DFT results

Within a calculation of effective masses (r2SCAN on HSE06+D3's structure, without spin-orbit coupling), Cd2LaI7 (No. 12) is found to have a distance from the holes' edge to the other spin's of 0.00 eV.

Within HSE06 hybrid DFT, molybdenum diselenide (No. 157) is found to have a calculated least direct gap of 1.08 eV. In the lab, MoSe2 (P63/mmc) shows a smallest direct gap of 1.55 eV (single crystal, 300 K, A exciton transition energy, exciton binding not added, piezoreflectance).

BaRa3As2 (No. 164) was studied in r2SCAN meta-GGA, where its volume equals 57.6 Å³ per atom.

Zn2SeS (No. 115) was studied in HSE06 hybrid DFT, where its calculated band gap equals 2.68 eV.

lead(II) oxide (No. 72) was studied in r2SCAN+rVV10, where its calculated least direct gap equals 2.69 eV. In the lab, PbO (P4/nmm) shows a smallest direct gap of 2.84 eV (300 K, optical absorption).

Within r2SCAN meta-GGA, PtAuGa4 (P4/mmm) is found to have a width of the hyperbolic range of photon energy of 0.00 eV, a chroma C* of 13, a lightness L* of 81, a redness a* of 10, a yellowness b* of 8 and a least plasma energy over polarisations of 7.49 eV.

KF2 (No. 139) was studied in r2SCAN+rVV10, where its formation energy equals -2.06 eV per atom.

Within r2SCAN+rVV10, from the optical spectrum, BiSb2 (No. 164) is found to have a plasma energy of the free electrons of 1.96 eV.

Within r2SCAN+rVV10, NbLiNa2Se4 (No. 5) is found to have a density of 4.11 g/cm³, an energy above competing phases of 20 meV/atom and a cohesive energy of 3.83 eV/atom.

AuLi4H3 (No. 166) was studied in r2SCAN, for the best-conducting or the mean polarisation, where its photon energy at which transitions between bands give an ε2 of 1 for the best-conducting or the mean polarisation equals 0.56 eV and its energy of the lowest plasmon for the best-conducting or the mean polarisation equals 2.38 eV.

Within r2SCAN+rVV10, lithium boron nitride (No. 12) is found to have a calculated least direct gap of 4.39 eV.

Within r2SCAN meta-GGA, CaIO4H (No. 1) is found to have a density of 3.42 g/cm³, an energy above competing phases of 55 meV/atom and a cohesive energy of 3.83 eV/atom.

Within r2SCAN meta-GGA, cubic cesium tin chloride is found to have a calculated band gap of 0.99 eV. Experimentally, CsSnCl3 (Pm-3m) has a band gap of 2.83 eV (cubic perovskite, powder, 300 K, UV-visible diffuse reflectance).

Within DFT (PBE), ZrAl2 (Fd-3m) is found to have a formation energy of -0.54 eV per atom. As measured, ZrAl2 (P63/mmc) has a formation enthalpy of -169 kJ/mol (give or take 0.023, at 298 K, by solution calorimetry).

Within PBEsol, quasi-harmonic to first order, AlTc2Ti (No. 225) is found to have a mean linear thermal expansion at 300 K by PBEsol of 9.2 10⁻⁶/K, a mean linear thermal expansion from 300 to 1000 K by PBEsol of 10.1 10⁻⁶/K and a mean Grüneisen parameter at 300 K by PBEsol of 2.09.

Na5As2H (I41md) was studied in r2SCAN with independent particles and r2SCAN's gap, where its electronic permittivity by independent particles equals 6.58 and its spread of the onset of absorption between polarisations equals 0.37 eV.